{"compound": "triclinic Te2O3F2", "space_group": "#2", "system": "P_O (site 3 of 3), 1 out of 12", "method": "r²SCAN+D3(BJ)", "substitution energy [eV]": 4.69}
{"compound": "orthorhombic TiCo5", "space_group": "#65", "method": "MEAM (force field)", "remark": "doubtful: it relaxed to a cell whose proportions differ from the given one's by over 8%", "bulk modulus [GPa]": 193}
{"compound": "orthorhombic Mg2La3Au3Sn", "space_group": "#38", "system": "Ag_Mg, 1 out of 8", "method": "hybrid DFT (HSE06)", "density of states within about 0.4 eV of the Fermi level [states/eV per atom]": 0.526}
{"compound": "NpO2", "space_group": "Fm-3m", "method": "hybrid DFT (HSE06)", "theoretical band gap [eV]": 2.57, "measured": "NpO2 (Fm-3m): band gap = 2.85 eV (film, 295 K, optical absorption)"}
{"compound": "tetragonal ZrOTe", "space_group": "#129", "system": "I_Te, 1 out of 8", "method": "HSE06+D3(BJ)", "theoretical gap between filled and empty levels [eV]": 0.000}
{"compound": "triclinic MgPbSe2", "space_group": "#2", "system": "neutral Va_Se (next to 3 Mg and 3 Pb), supercell of 32 atoms", "method": "hybrid DFT (HSE06)", "theoretical widest gap near the Fermi level [eV]": 0.527, "theoretical gap between filled and empty levels [eV]": 0.448}
{"compound": "tetrataenite (NiFe)", "system": "Ga_Fe, 1 out of 16", "method": "DFT (PBEsol)", "density of states within about 0.4 eV of the Fermi level [states/eV per atom]": 0.796, "spin polarisation near the Fermi level [%]": -28.93, "net spin moment of the cell [μB]": 47.81, "largest spin moment on one atom [μB]": 2.599}
{"compound": "trigonal PtSSe", "space_group": "#164", "system": "nanosheet, 2L", "method": "DFT-LDA", "ionization potential [eV]": 6.18}
{"compound": "(001)-oriented monoclinic Hf2TiN2 surface", "space_group": "#12", "system": "22.5 Å thin film", "method": "DFT (r2SCAN)", "work function [eV]": 3.16}
{"compound": "K3FeO2", "space_group": "P41212", "method": "WC", "theoretical widest gap near the Fermi level [eV]": 0.719, "theoretical gap between filled and empty levels [eV]": 0.719}
{"compound": "BaMg2AuSi", "space_group": "I4mm", "system": "Cd substituting for Au, 1 in 5", "method": "DFT (r2SCAN)", "lattice constant a [Å]": 4.594, "lattice constant c [Å]": 11.79, "mean distance from the doped site to its 5 nearest neighbours [Å]": 2.902, "change in volume per atom [%]": 1.522}
{"compound": "UOs2", "space_group": "P63/mmc", "method": "hybrid DFT (HSE06)", "remark": "doubtful: it includes the strain energy of another functional's geometry", "energy of formation [eV per atom]": -0.10}
{"compound": "(10-11)-oriented hexagonal RuIr3 surface", "space_group": "#194", "system": "9.6 Å thin film", "method": "hybrid DFT (HSE06)", "remark": "doubtful: it includes the strain energy of another functional's geometry", "surface energy [J/m²]": 3.07}
{"compound": "CeSi2", "space_group": "I41/amd", "system": "(110) surface, 7.1 Å film", "method": "BEEF-vdW", "work function [eV]": 3.95}
{"compound": "monoclinic Cu2HgGeSe2Te2", "space_group": "#5", "system": "I_Te, 1 out of 8", "method": "HSE12", "density of states within about 0.4 eV of the Fermi level [states/eV per atom]": 0.089}
{"compound": "(100)-oriented tetragonal Ti5In2Bi surface", "space_group": "#139", "system": "6.3 Å thin film", "method": "DFT (r2SCAN)", "surface energy [J/m²]": 1.38}